Computed values

r²SCAN run on Zr2Zn (space group I4/mmm, no. 139) finished: shear modulus G = 44 GPa, Young modulus = 116 GPa
r2SCAN+rVV10 run on wurtzite gallium phosphide (space group P63mc, no. 186) finished: formation energy per atom = -0.51 eV/atom; vs experimental value: GaP (F-43m): formation enthalpy = -103.2 kJ/mol (298 K, tin solution calorimetry)
r²SCAN run on ordered Zr0.75Ti0.25N (space group R-3m, no. 166) finished: mean atomic volume = 11.4 Å³ per atom
r2SCAN+U run on alpha-manganese tetrafluoride(211) surface finished: surface energy = 0.32 J/m2
HSE run on Ca4As2S (space group I-42d, no. 122) finished: theoretical energy band gap = 2.37 eV
r²SCAN run on W3Co3N (space group Fd-3m), (100) surface finished: surface energy = 2.72 J/m2
r²SCAN run on TlAsO2(100) surface (space group Pbcm, no. 57) finished: ionization energy = 5.62 eV
r²SCAN run on strontium hexagallate (SrGa12O19) (space group P63mc, no. 186) finished: shear modulus G = 83 GPa, Young modulus = 217 GPa
r²SCAN run on MnCuAl2 (space group P4/mmm, no. 123), treated as non-magnetic finished: mean atomic volume = 12.5 Å³ per atom
r²SCAN run on Mg2RuGa3 (space group P63/mmc, no. 194) finished: largest site-resolved magnetic moment = 0.29 μ_B, spontaneous magnetization = 0.05 T, abs(P(E_F)) = 0.00 %, ferromagnetic stabilization energy relative to the lowest competing magnetic order = 4 meV per magnetic atom
r2SCAN+rVV10 run on Tb3Cu4Sn4 (space group Immm, no. 71) finished: formation energy per atom = -0.61 eV/atom
r²SCAN run on Ti3Pd2 (space group P4/mmm, no. 123) finished: shear modulus G = 55 GPa, Young modulus = 148 GPa
HSE06+D3 run on Cu2Ga2Te3S (space group C2) finished: bulk modulus K at the HSE06 level = 66 GPa, modulus of rigidity from HSE06 = 30 GPa, Young's modulus calculated with HSE06 = 78 GPa, mean sound speed = 2.522 km/s, minimum shear modulus = 18.3 GPa
r2SCAN+U run on Sr2MnZrO6 (space group Fm-3m, no. 225) finished: formation energy per atom = -3.12 eV/atom
r²SCAN run on Y2ScN3 (space group P-3m1, no. 164) finished: mean atomic volume = 13.6 Å³ per atom
r²SCAN run on CeRu4P12 (space group Im-3, no. 204) finished: formation energy per atom = -0.77 eV/atom
r²SCAN run on Th2NiP2 (space group P63/mmc), (10-13) surface, no spin finished: surface energy = 1.46 J/m2
a photovoltaic cell's simulation (drift-diffusion, with HSE06's gap and AMSET on r2SCAN's bands) run on SrCaMgP2 (space group Cmc21, no. 36) finished: optical-to-electrical conversion efficiency under 638 nm laser irradiation = 0.00 %
DFT-LDA run on NaPd3H2 (space group Cmmm) finished: formation energy per atom = -0.28 eV/atom
r2SCAN+U run on thortveitite-type manganese pyrophosphate finished: formation energy per atom = -2.46 eV/atom
the RPA on a reaction (on r2SCAN's orbitals, with some energies from r2SCAN) run on Na4CdP2 (space group R-3m, no. 166) (remark: with the correction of another form of a product) finished: RPA energy release (−ΔE) for the O2 uptake reaction = 8.71 eV per molecule
r²SCAN run on RbYO2 (space group R-3m, no. 166) finished: magnetic moment per atom = 0.00 μB/atom
r²SCAN run on LiZrGa (space group P4/nmm, no. 129) finished: density = 5.07 g cm⁻³, formation energy ΔE_cp relative to the most competing phases = 109 meV per atom, cohesive energy = 3.74 eV/atom, N(E_F) = 0.54 per eV per atom
r2SCAN+rVV10 run on ordered PbSe0.5S0.5 (space group R-3m, no. 166) finished: mean atomic volume = 27.6 Å³ per atom
r²SCAN run on Sm4O4Se3 (space group Amm2, no. 38) finished: formation energy per atom = -3.08 eV/atom
HSE run on Gd3BiO3 (space group C2/m, no. 12) finished: theoretical energy band gap = 0.82 eV
an optimally tuned hybrid with spin-orbit coupling run on Ga2Si2O7 (space group P21/c, no. 14) finished: theoretical energy band gap = 7.51 eV
r²SCAN run on sodium germanate (Na2GeO3) (space group Cmc21, no. 36) finished: formation energy per atom = -1.95 eV/atom
r²SCAN run on Rh3AuZn4 (space group Pmmm, no. 47) finished: magnetic moment per atom = 0.00 μB/atom
r2SCAN+rVV10 run on cristobalite-type boron phosphate finished: density = 2.85 g cm⁻³, formation energy ΔE_cp relative to the most competing phases = -182 meV per atom, cohesive energy = 6.06 eV/atom; vs experimental value: density = 2.804 g/cm³ (tetragonal, X-ray density, grown by chemical transport)
r2SCAN+DMFT at 600 K with a fixed double counting, paramagnetic run on full-Heusler Co2MnSi finished: band gap of the paramagnetic state from DMFT = 0.0 eV, maximum DMFT instantaneous local moment √⟨m_z²⟩ = 3.45 μ_B, DMFT local moment m_loc on long timescales = 3.23 μ_B; vs experimental value: band gap = 0 eV (full-Heusler, metallic, no gap)
r²SCAN run on LiMgH3(21-31) surface (space group R3c, no. 161) finished: surface energy = 0.72 J/m2